tetragonal AlBP2 [No. 115] | PET-MAD-S 1.6 (machine-learned potential) | volume per atom: 15.8 A^3/atom
monoclinic ordered Ge2.5Si0.5N4 [No. 6], +1% uniaxial strain along [010], other dimensions held | MACE-MPA-0 (machine-learned potential) | strain energy Es: 1.413 meV atom⁻¹ | axial stress under uniaxial loading (tensile positive): 3.651 GPa
Cd2Zn2S3Se [Pm] | Stillinger-Weber (force field) | minimum optical phonon frequency ω_min at the Γ point (imaginary modes negative): 89.23 cm-1
monoclinic AsP3Sn2Zn2 [No. 5] | PBEsol | E_form: -0.18 eV per atom
Ge3Si [R3m], +3.6% shear strain between [0001] and [11-20] | PBE (remark: doubtful: the gap is so narrow that the bands may be crossed or inverted) | calculated smallest valence-to-conduction band gap at the same k-point: 0.122 eV
cubic AuLi2Pd [No. 225] | r2SCAN+rVV10 | electronic density of states near the Fermi level (within about 0.2 eV): 0.213 states/eV per atom | mean Fermi speed: 11.08 10⁵ m/s
rhombohedral AgCl2Li [No. 166], +1% uniaxial strain along [0001], other dimensions held | PBEsol | calculated smallest valence-to-conduction band gap at the same k-point: 2.841 eV
Heusler MnNi2Sb [No. 225] | AM05 | magnetization M: 0.98 Bohr magnetons per atom [lab value: saturation moment per atom = 0.825 μB]
cubic AlCu2Ni [No. 216], on the lattice of Cu2NiSn | PBE | electronic density of states near the Fermi level (within about 0.2 eV): 0.468 states/eV per atom | mean Fermi speed: 7.440 10⁵ m/s | largest atomic spin magnetic moment: 0.000 Bohr magnetons
monoclinic HfN4Si2 [No. 9], -3.6% uniaxial strain along [100], other dimensions held | PBE0@PBE | calculated smallest valence-to-conduction band gap at the same k-point: 3.969 eV
Mo4SSe7 [Pm], +1.2% uniaxial strain along [100] | PBE+D3(BJ) | mh* (harmonic average over directions): 0.872 m_e | strain energy Es: 1.398 meV atom⁻¹ | axial stress under uniaxial loading (tensile positive): 2.072 GPa
monoclinic BiSbTe3 [No. 12] | PBE+D3(BJ) | E_form: -0.12 eV per atom
rock-salt SbSn | PBEsol | single-crystal elastic constant C44: 15.86 GPa | Poisson's ratio νH in the Hill approximation: 0.293 | longitudinal wave velocity of the polycrystalline aggregate: 3.711 km s⁻¹ | polycrystalline transverse sound velocity: 2.007 km s⁻¹ | ΘD (elastic): 219.0 K [lab value: SbSn (rhombohedral, incommensurately modulated superlattice, R-3m): Debye temperature = 208 K (calorimetric, specific heat)]
InGaTeSe [P2/m] | PET-MAD-S 1.6 (machine-learned potential) | volume per atom: 25.6 A^3/atom
tetragonal ordered Mg0.5Cd0.5O [No. 129] | mBJ | calculated smallest valence-to-conduction band gap at the same k-point: 3.017 eV
InGaAl2S5O [P1], +1.5% biaxial strain in the (001) plane | r²SCAN (remark: doubtful) | mh* (harmonic average over directions): 1.038 m_e
cubic Ca2O6SnTi [No. 225] | LAK | minimum optical phonon frequency ω_min at the Γ point (imaginary modes negative): -232.5 cm-1
Hf2TiNiSi8 [Pm], +1.5% biaxial strain in the (001) plane | PET-OMat-S (machine-learned potential) | strain energy Es: 3.439 meV atom⁻¹ | mean in-plane stress σ∥ (positive = tensile): 2.209 GPa
rhombohedral ordered ZnS0.5Se0.5 [No. 160] | HSE06 | calculated band gap: 2.70 eV
W2MoN3 [R32], R32 order with 42% unlike pairs | PBEsol | E_form: -0.38 eV per atom
rhombohedral Fe2O6RuTi [No. 146] | PET-OMat-S (machine-learned potential) | volume per atom: 10.7 A^3/atom
CoB [Cmcm] | PBE | first-shell B bond distance (max.): 2.139 Å
MgZnO2 [P3m1], P3m1 order with 33% unlike pairs | rigid-ion Morse (force field) | E − E(P3m1 order, 17% unlike pairs): -0.125 meV atom⁻¹
orthorhombic AuKS5 [No. 72] | HSE06@PBE | calculated smallest valence-to-conduction band gap at the same k-point: 2.703 eV
Hf2Zr2C3N [R-3m] | PET-MAD-S 1.6 (machine-learned potential) (remark: without LO-TO splitting) | highest optical phonon frequency at Γ: 648 cm-1
tetragonal Nb2O6PbSr [No. 123] | PBE | volume per atom: 13.4 A^3/atom
WMoTe4, sheet, +0.8% biaxial strain in its plane | LDA | electron affinity χ: 3.93 eV
orthorhombic Cu3F12LiNi2 [No. 65] | r²SCAN | magnetization M: 0.07 Bohr magnetons per atom
TaW6 [Fmmm] | EAM (force field) | minimum optical phonon frequency ω_min at the Γ point (imaginary modes negative): 51.16 cm-1
sinoite (N2OSi2) | PET-OMat-S (machine-learned potential) (remark: without LO-TO splitting) | highest optical phonon frequency at Γ: 1047 cm-1
orthorhombic BaO6PbZr2 [No. 38], at 9 GPa | r²SCAN (remark: doubtful) | mh* (harmonic average over directions): 1.614 m_e
trigonal Co5MnNi4 [No. 156] | MEAM (force field) | volume per atom: 11.1 A^3/atom